With DFT-HSE06, we obtain for AlGaCuZr in Pmmm, #47 a bulk modulus B of 116 GPa.
With DFT (LDA), we obtain for ordered Cd0.6Hg0.4S0.8Te0.2 in Imm2, #44 (remark: without LO-TO splitting) a highest phonon wavenumber at q = 0 (without LO–TO splitting) of 278 cm-1.
Calculations on Al2MgO4 spinel in Fd-3m, #227 with DFT-r2SCAN yield an ω_max(Γ) of the simulation cell of 769.6 cm-1.
With rVV10, we obtain for SnSeS4 in P2/m, #10 an average volume per atom of 23 Å^3/atom.
With DFT-HSE06, we obtain for Cs2LiRhCl6 in P-3m1 (remark: doubtful) a directionally averaged hole effective mass (harmonic mean) of 2.994 m₀.
With MS1, we obtain for NaGeP in R3m, #160 an average volume per atom of 22 Å^3/atom.
Calculations on CaNi2InZn2 in P-3m1 with DFT-r2SCAN yield a heat of formation of -0.2 eV/atom.
With DFT (LDA), we obtain for SnNi5 in Cmmm, #65 a heat of formation of -0.1 eV/atom.
In the lab, unstrained Cu2HgSnSe4 (I-42m) shows a volume of 24.25 Å³/atom (diffraction). With DFT-PBEsol, we obtain for stannite Cu2HgSnSe4 in I-42m (+1% uniaxial strain along [110]) an average volume per atom of 24 Å^3/atom.
With DFT-r2SCAN, we obtain for AgCuCdSiSe4 in I-4 a directionally averaged hole effective mass (harmonic mean) of 0.297 m₀.
Calculations on Al2SrS4 in I422, #97 with DFT-PBEsol yield an εs of 9.
With DFT-HSE06, we obtain for CdSiN2 in I-42d, #122 a D_calc of 5.973 g/cc, an average nearest-neighbor distance of 1.878 Å, a cell parameter a of 4.785 Å, a cell length c of 8.184 Å and a mean distance d_avg of the 4 nearest atoms from the Cd site of 2.269 Å.
With DFT-r2SCAN, we obtain for KCsSe in P4/nmm, #129 a calculated direct band gap of 2.558 eV.
With DFT-HSE06, we obtain for Sc2STeSe in P2/m, #10 a calculated Eg of 0.8 eV.
Calculations on Al3CuRu2W2 in P4mm, #99 with rMS-RPBEl yield an average volume per atom of 15 Å^3/atom.
With PBEsol+DMFT, we obtain for FeIr7 in Fm-3m (remark: not the ground state) a calculated Eg of 0.0 eV.
Calculations on ordered Si1.5Ge0.5C in I-4m2, #119 (+1.5% biaxial strain in the (100) plane) with DFT (LDA) yield a density of states within about 0.2 eV of the Fermi energy of 0.170 states/eV per atom.
With TASK, we obtain for V2CaO6 in C2/m, #12 a calculated Eg of 3.6 eV.
Calculations on YCuS2 in Pnma, #62 with DFT-HSE06 yield a calculated direct band gap of 2.261 eV.
With DFT-PBEsol, we obtain for ordered InP0.5As0.25Sb0.25 in I-4, #82 a C44 of 36.32 GPa, a VRH Poisson's ratio of 0.293, a calculated Vickers hardness (empirical relation) of 4.104 GPa, a longitudinal sound velocity vl (polycrystalline) of 4.189 km/s, a polycrystalline shear wave velocity of 2.268 km/s and a Debye temperature derived from elastic moduli of 247.6 K.
With DFT-HSE06, we obtain for K2CaIBr3 in Cm (+3% uniaxial strain along [010]) a calculated direct band gap of 4.735 eV.
With DFT-r2SCAN, we obtain for ZrZn2O4 in Pbam, #55 a heat of formation of -2.4 eV/atom.
Calculations on AuZr4 in I4/mmm, #139 with DFT-PBEsol (remark: without LO-TO splitting) yield a highest phonon wavenumber at q = 0 (without LO–TO splitting) of 209 cm-1.
Calculations on InNi2Y in R-3m, #166 with WC yield a density of states within about 0.2 eV of the Fermi energy of 0.632 states/eV per atom and a mean Fermi velocity ⟨vF⟩ of 4.825 10⁵ m/s.